Computed values

trigonal AlGeTe3 (space group #162); optPBE-vdW; lowest optical phonon at the zone centre (negative if imaginary) 55.22 cm⁻¹
monoclinic CaC2N2S2 (space group #15); DFT-HSE06; mean distance from S to its nearest neighbour 1.621 Å
trigonal TaVN (space group #164), on the lattice of TaNbN; DFT-HSE06; density of states within about 0.2 eV of the Fermi level 0.468 states/eV per atom
tetragonal AlSb (space group #136), -0.5% uniaxial strain along [110]; LC-ωPBE; computed smallest direct gap 5.416 eV; energy relative to the unstrained cell 0.324 meV/atom; uniaxial stress, positive in tension -0.300 GPa [measured: unstrained AlSb (F-43m): smallest direct gap 2.39 eV (extrapolated to 0 K)]
tetragonal NbSbO5 (space group #85); r2SCAN+rVV10; computed band gap 2.60 eV
Si6CSn2Ge3 (space group C2), -0.8% biaxial strain in the (001) plane; HISS; volume 20.0 Å³/atom
marcasite-type CoSe2; DFT (LDA); volume 16.0 Å³/atom [measured: CoSe2 (Pa-3): volume 16.76 Å³/atom (diffraction)]
orthorhombic CoNiAgIr (space group #25); DFT-r2SCAN; magnetic moment 0.92 μB/atom
2H-WTe2 (space group #194), +2.4% biaxial strain in the (0001) plane; r2SCAN+rVV10; lattice constant a 3.624 Å; lattice constant c 14.05 Å; density 9.127 g/cm³; mean distance to the nearest neighbour 2.739 Å; shortest distance from W to its first shell of neighbours 2.739 Å; longest distance from W to its first shell of neighbours 2.739 Å [measured: unstrained WTe2 (Pmn21): density 9.43 g/cm³]
monoclinic ZnHfS2O (space group #9); DFT-PBEsol (remark: doubtful: the cell and its end members may not have kept one structure); energy of mixing from ZnHfO3 and ZnHfS3 in the R3c structure -5.951 meV/atom
rhombohedral Cd4Zn3S5Te2 (space group #160), at 3 GPa; HISS; computed band gap 0.79 eV
cubic Au4InPd7 (space group #215); DFT-PBEsol; volume 18.9 Å³/atom
tetragonal Y2LuInO (space group #123); SevenNet-l3i5 (machine-learned potential); bulk modulus 103 GPa
monoclinic In2Al2N3As (space group #5); HSE03; computed band gap 0.73 eV
Cd6SSe5 (space group C2/m); DFT-r2SCAN (remark: doubtful: so small a gap may close between the k-points); computed band gap 0.05 eV
cubic Cs2LiAlCl6 (space group #225); PET-OMAD-S (machine-learned potential); formation energy -1.87 eV/atom
tetragonal Ga6P2As3Sb (space group #115), +1% biaxial strain in the (001) plane; DFT-PBEsol (remark: without LO-TO splitting); highest zone-center phonon 345 cm-1
hexagonal CeCuGe (space group #194); DFT-PBEsol (remark: without LO-TO splitting); highest zone-center phonon 236 cm-1
rhombohedral ordered ZnS0.25Te0.75 (space group #160); B1WC; computed band gap 1.38 eV
orthorhombic Li2Ni4AsP3 (space group #38); PET-OMat-S (machine-learned potential); formation energy -0.55 eV/atom
cubic YOH (space group #216); DFT (LDA); formation energy -2.56 eV/atom
trigonal Na6OPo2 (space group #164); PET-MAD-S 1.6 (machine-learned potential); shear modulus (Hill average) 14.38 GPa; Young's modulus (Hill average) 35.63 GPa; elastic constant C11 46.11 GPa; elastic constant C12 12.48 GPa; elastic constant C13 14.17 GPa; elastic constant C33 32.96 GPa
Mg2CdZnSe4 (space group R3m); MACE-MPA-0 (machine-learned potential); bulk modulus 63 GPa
monoclinic Na3AgAu2F6 (space group #12); DFT-r2SCAN; shear modulus (Hill average) 11.01 GPa; Young's modulus (Hill average) 30.57 GPa; highest zone-centre vibration of the computed cell 503.9 cm⁻¹; Poisson's ratio (Hill average) 0.388; longitudinal speed of sound in a polycrystal 3.081 km/s; transverse speed of sound in a polycrystal 1.317 km/s